DFT results

Mg3GeTe in P3m1, No. 156 by HSE06 with spin-orbit coupling where it matters, at 300 K -> electron density-of-states effective mass (HSE06) 0.55 m_e
Sn2Sb in I41/amd, No. 141 by r²SCAN+rVV10 -> unscreened plasma frequency along a 7.14 eV, plasma frequency ω_p along b 7.14 eV, plasma frequency ω_p along c 7.55 eV, max. eigenvalue of the ω_p tensor 7.55 eV
Zr2BiBa4SbO12 in R3, No. 146 by r²SCAN with independent particles and HSE06's gap -> Abbe number 26.1, spread in the absorption edge across light polarizations 0.00 eV, independent-particle electronic dielectric constant 4.38, maximum theoretical power conversion efficiency (PCE) of a solar absorber layer 500 nm thick 0.0 %, optical absorption coefficient α at 589 nm 0.00 per μm
PdKCsC2 in P41212, No. 92 by HSE06 -> calculated band gap 2.43 eV
PtI2 in Pnnm, No. 58, temperature: 900, bands: hse06, carriers: electrons, doping: 19 by strained cells' stresses (r²SCAN) -> longitudinal modulus used as AMSET input 18 GPa
V3HfMg9O14 in Pm, No. 6 by Slack's formula on r²SCAN+U's elastic constants -> lattice thermal conductivity at 300 K from the Slack model 10.5 W/(m K)
Ag3BO3 in R-3c, No. 167 by HSE06 -> V/N 14.1 A^3/atom [expt.: volume 13.59 Å³/atom (diffraction)]
AlCa3N in Pm-3m, No. 221, spin-orbit: if heavy by r2SCAN -> electrical resistivity due to phonon scattering at 300 K in the direction of highest conductivity (r²SCAN plus any spin-orbit coupling correction) 27.90 uOhm cm, maximum-to-minimum directional resistivity ratio from r2SCAN with any spin-orbit coupling correction 1.00, Ziman resistivity ρ_e-ph at T = 77 K 3.76 uOhm cm, temperature coefficient of the phonon-limited resistivity at 300 K (r2SCAN, with any spin-orbit correction) 0.373 % per K, τ_Drude (300 K, r2SCAN, SOC-corrected where applicable) 12.6 fs, ħω_p (r2SCAN, incl. any SOC correction) 3.73 eV